ordered Si0.1Ge0.9 [Imm2, #44], -0.5% biaxial strain in the (100) plane
functional: GFN1-xTB (tight binding)
volume: 24.0 Å³/atom

Co [Fm-3m]
functional: PBE
volume: 10.9 Å³/atom
observed: volume 11.13 Å³/atom (diffraction)

Zn2PF [R-3m, #166]
functional: PBEsol
volume: 14.6 Å³/atom

Zr4CN3 [Cmmm, #65]
functional: PBEsol
volume: 12.0 Å³/atom

rock-salt PbSe [Fm-3m], -1% biaxial strain in the (001) plane
functional: PET-MAD-S 1.6 (machine-learned potential)
volume: 29.1 Å³/atom
observed: unstrained PbSe (Fm-3m): volume 28.67 Å³/atom (298 K, diffraction)

TiWCo4 [F-43m, #216], +1.5% biaxial strain in the (111) plane
functional: MACE-MPA-0 (machine-learned potential)
volume: 12.4 Å³/atom

ordered MoS1.5Te0.5 [Imm2, #44], +2.25% biaxial strain in the (010) plane
functional: PBE+D3(BJ)
volume: 19.7 Å³/atom

SbF4I [P4/nmm]
functional: LDA
volume: 17.6 Å³/atom

Ga3AlO6 [Cm], +1% uniaxial strain along [001]
functional: LDA
volume: 10.1 Å³/atom

ordered WS0.5Se1.5 [P3m1, #156], -0.75% biaxial strain in the (0001) plane
functional: LDA
volume: 18.6 Å³/atom

Zr2Nb4C3N3 [P3m1, #156]
functional: PBE
volume: 11.4 Å³/atom

ordered Cd0.5Zn0.5Se [P-4m2, #115]
functional: Stillinger-Weber (force field)
volume: 25.1 Å³/atom